Calculated properties

TaWMo2P4 in P3m1, (11-20) surface, 4.8 Å film
functional: optB88-vdW
average DOS within approximately ±0.2 eV of the Fermi level: 0.509 states/eV per atom

ZrBi in P213, neutral Zr interstitial, 32-atom cell
functional: HSE06
average DOS within approximately ±0.4 eV of the Fermi level: 0.447 states/eV per atom

AuPt3Sb8 in No. 148, Si(Sb) (next to 1 Au, 2 Pt and 1 Sb), 1 in 16
functional: r²SCAN+SOC
remark: doubtful: it includes the strain energy of another functional's geometry
substitutional energy: 0.24 eV

(1 1 0) CoNi2Pd surface in No. 123, 7.3 Å film
functional: PBEsol
surface energy: 2.32 J m⁻²

BiSc4Se3 in No. 47, V(Se)^{0} (site 1 of 2), 32-atom cell, from the pure elements
functional: HSE06
remark: doubtful: it includes the strain energy of another functional's geometry
E_f: 4.11 eV

Pb2FeTaO6 in I4/m, (100) surface, 11.2 Å film
functional: r2SCAN
remark: not the ground state
electron affinity (EA): 4.42 eV

PtPdAgB in R3m, (11-20) surface, 9.2 Å film
functional: MGGAC
E_vac − EF: 4.57 eV

Al4NiRh5 in No. 123, V(Rh)^{0} (site 1 of 3), 40-atom cell, from the pure elements
functional: r2SCAN
E_f: 2.65 eV

Al3TaTi2 in No. 65
functional: MS-B86bl
average DOS within approximately ±0.2 eV of the Fermi level: 0.631 states/eV per atom

Zr2ZnAl, (100) film, about 11 Å thick ({110} on the underlying tetragonal axes), with In for the outermost Al
functional: vdW-DF2
average DOS within approximately ±0.2 eV of the Fermi level: 0.932 states/eV per atom

Au7Pd in No. 225
functional: EAM (force field)
shear modulus (VRH average): 30.50 GPa
Young's modulus (Voigt–Reuss–Hill average): 86.37 GPa
C11: 192.4 GPa
C12: 159.9 GPa
C44: 46.44 GPa
Poisson's ratio (Hill): 0.416

PtRh2 in No. 164, V(Pt)^{0}, 27-atom cell
functional: r2SCAN
average DOS within approximately ±0.4 eV of the Fermi level: 1.410 states/eV per atom

AlInSb2 in No. 160, Zn(Al) (site 2 of 2), 1 in 8
functional: rVV10
remark: doubtful: it includes the strain energy of another functional's geometry
substitutional energy: 0.36 eV

(1 1 0) CdS3Zn2 surface in No. 36, 11.7 Å film
functional: HSE06@PBE
E_vac − E_VBM: 6.79 eV

Co6NiAgCu4 in Cm
functional: r2SCAN
calculated Eg: 0.00 eV

Ti2MoCo in P4/mmm
functional: r2SCAN
magnetic moment: 0.12 μ_B/atom

MgSiTe4Tl2 in No. 121
functional: PBEsol
calculated Eg: 0.41 eV

Ca2O6PdPt in No. 149
functional: HSE06
enthalpy of formation: -1.52 eV per atom

Zr2VC in P63/mmc, (11-20) surface, 4.8 Å film
functional: PBEsol
calculated Eg: 0.00 eV

Ir5Ta3 in No. 65, Ag(Ir) (site 1 of 3), 1 in 20
functional: r2SCAN
unit-cell parameter a: 7.696 Å
b: 8.091 Å
unit-cell edge length c: 3.989 Å
avg. dopant–NN distance (12 neighbors): 2.837 Å
lattice volume change on a per-atom basis: 0.543 %

Ba3SrAs in R-3m, Rb substituting for Ba, 1 in 21
functional: HSE06
average DOS within approximately ±0.4 eV of the Fermi level: 0.870 states/eV per atom

In2CrTeO8 in Cmmm, (010) surface, 6.9 Å film
functional: MS0
E_vac − E_VBM: 7.22 eV

(1 0 0) CsO4OsRb surface in No. 82, 6.6 Å film
functional: r2SCAN
calculated minimum vertical band gap: 1.515 eV

L12 Fe3Pt
functional: HSE06
average DOS within approximately ±0.4 eV of the Fermi level: 0.620 states/eV per atom
spin polarisation of the electronic states near the Fermi level: -72.36 %
largest single-site spin moment (m_max): 3.299 Bohr magnetons
lab value: ordered moment = 2.7 μB (for Fe)